{"compound": "ZrTiPd2Si4", "space_group": "Pm", "method": "LDA", "remark": "doubtful: it includes the strain energy of another functional's geometry", "formation enthalpy [eV atom⁻¹]": -0.58}
{"compound": "molybdenum (Mo)", "method": "WC", "N(E) within ~0.2 eV of EF [states/eV per atom]": 0.623, "⟨vF⟩ [10⁵ m/s]": 8.040}
{"compound": "In3AlP4", "space_group": "Amm2", "system": "-2% uniaxial strain along [010]", "method": "PET-MAD-S 1.6 (machine-learned potential)", "E_strained − E_unstrained [meV per atom]": 2.870, "stress along the uniaxial loading direction (positive for tension) [GPa]": -1.892}
{"compound": "Zn6SnGe", "space_group": "Pmm2", "system": "on the lattice of Cu6SnGe", "method": "r²SCAN", "N(E) within ~0.2 eV of EF [states/eV per atom]": 0.280}
{"compound": "RbLaS2", "space_group": "R-3m", "system": "-2% biaxial strain in the (0001) plane", "experiment": "unstrained RbLaS2 (R-3m): volume = 30.54 Å³/atom (293 K, diffraction)", "method": "PBE", "volume per atom [Å³/atom]": 30.3}
{"compound": "D022 NbAl3", "space_group": "I4/mmm", "system": "+1.5% biaxial strain in the (001) plane", "method": "PBE", "N(E) within ~0.2 eV of EF [states/eV per atom]": 0.136}
{"compound": "NaAgSe", "space_group": "P4/nmm", "method": "PBEsol", "formation enthalpy [eV atom⁻¹]": -0.49}
{"compound": "D023 HfAl3", "space_group": "I4/mmm", "method": "PBEsol", "N(E) within ~0.2 eV of EF [states/eV per atom]": 0.282}
{"compound": "CSi7", "space_group": "P-4m2", "method": "PBEsol", "bulk modulus B0 [GPa]": 106}
{"compound": "GeSiC", "space_group": "Imm2", "system": "-2% biaxial strain in the (001) plane", "method": "PBEsol", "N(E) within ~0.2 eV of EF [states/eV per atom]": 0.168, "E_strained − E_unstrained [meV per atom]": 6.371, "average in-plane stress (tensile positive) [GPa]": -3.773}
{"compound": "AgLiCl2", "space_group": "R-3m", "system": "+0.5% uniaxial strain along [0001]", "method": "HSE06@PBE", "calculated E_gap [eV]": 4.14}
{"compound": "AgCu2Sn", "space_group": "Pmm2", "method": "LAK", "remark": "doubtful: it includes the strain energy of another functional's geometry", "formation enthalpy [eV atom⁻¹]": 0.21}
{"compound": "AuPd3Sn4", "space_group": "C2/m", "method": "r²SCAN", "remark": "doubtful: it includes the strain energy of another functional's geometry", "formation enthalpy [eV atom⁻¹]": -0.40}
{"compound": "SrAl2ZrO6", "space_group": "P4/mmm", "method": "PBEsol", "CBM effective mass [m0]": 0.59}
{"compound": "Pt2CuAl", "space_group": "P4/mmm", "system": "+1% biaxial strain in the (100) plane, other dimensions held", "method": "PBE", "average nearest-neighbor distance ⟨dNN⟩ [angstrom]": 2.679, "shortest Al nearest-neighbour distance [angstrom]": 2.679, "largest Al–ligand distance in the first coordination shell [angstrom]": 2.841}
{"compound": "copper gallium sulfide (CuGaS2)", "space_group": "P3m1", "system": "-1% biaxial strain in the (0001) plane", "experiment": "unstrained CuGaS2 (I-42d): volume = 18.75 Å³/atom (diffraction)", "method": "PET-OMat-S (machine-learned potential)", "volume per atom [Å³/atom]": 19.1}
{"compound": "NaAg3I4", "space_group": "P-43m", "system": "-1.5% biaxial strain in the (001) plane", "method": "HSE06@PBE", "calculated E_gap [eV]": 2.87}
{"compound": "wurtzite aluminum phosphide", "method": "PBEsol", "volume per atom [Å³/atom]": 20.5}
{"compound": "beta-LiAl", "space_group": "Fd-3m", "method": "PBE", "N(E) within ~0.2 eV of EF [states/eV per atom]": 0.178, "⟨vF⟩ [10⁵ m/s]": 5.522}
{"compound": "Mg2CdPAs", "space_group": "P3m1", "system": "+2.4% biaxial strain in the (0001) plane, other dimensions held", "method": "PBE0@PBE", "calculated E_gap [eV]": 1.33}
{"compound": "InGa2AlO6", "space_group": "R3", "system": "R3 order with 54% unlike pairs", "method": "PBEsol", "volume per atom [Å³/atom]": 10.1}
{"compound": "GeScBiTe4", "space_group": "Cccm", "method": "PET-OMat-S (machine-learned potential)", "highest Γ-point phonon frequency of the simulation cell [cm^-1]": 225.9, "total energy with respect to the I-4m2-ordered phase [meV per atom]": -15.49}
{"compound": "rock-salt ZrN", "space_group": "Fm-3m", "method": "SCAN", "N(E) within ~0.2 eV of EF [states/eV per atom]": 0.318, "⟨vF⟩ [10⁵ m/s]": 10.62}
{"compound": "HgZnSeTe", "space_group": "P3m1", "system": "on the lattice of CdZnSeTe", "method": "PBE", "remark": "without LO-TO splitting", "ω_max(Γ) [cm^-1]": 183}